ordered Hf0.25Ti0.75O2 (P2/m)
functional: HSE06
calculated smallest direct gap: 3.537 eV

ZnGaPS (R3m), -1.5% biaxial strain in the (0001) plane
functional: WC
calculated smallest direct gap: 1.896 eV

ordered Ga0.75Al0.25N (Pm)
functional: BLYP
calculated smallest direct gap: 2.548 eV
lab value: Ga0.75Al0.25N (alloy, P63mc): band gap 3.95 eV (film, 106 nm, 300 K, spectroscopic ellipsometry)

ordered Cd0.25Zn0.75O (Cm)
functional: HSE06@PBE
calculated smallest direct gap: 1.863 eV
lab value: Cd0.25Zn0.75O (alloy, P63mc): band gap 2.46 eV (film, near-band-edge luminescence)

BiSc3SeTe5 (Cm)
functional: HSE06+D3(BJ)-ATM
calculated smallest direct gap: 1.091 eV

SnTiMg4O8 (F-43m), +3% shear strain between [110] and [001]
functional: PW91
calculated smallest direct gap: 2.987 eV

LiPN2 (I-42d), -1% biaxial strain in the (001) plane
functional: HSE06@PBE
calculated smallest direct gap: 5.938 eV

ordered Ga0.5In0.5N (P3m1)
functional: PBEsol
calculated smallest direct gap: 0.333 eV
lab value: Ga0.5In0.5N (alloy, wurtzite, P63mc): band gap 1.75 eV (film, 295 K, optical absorption)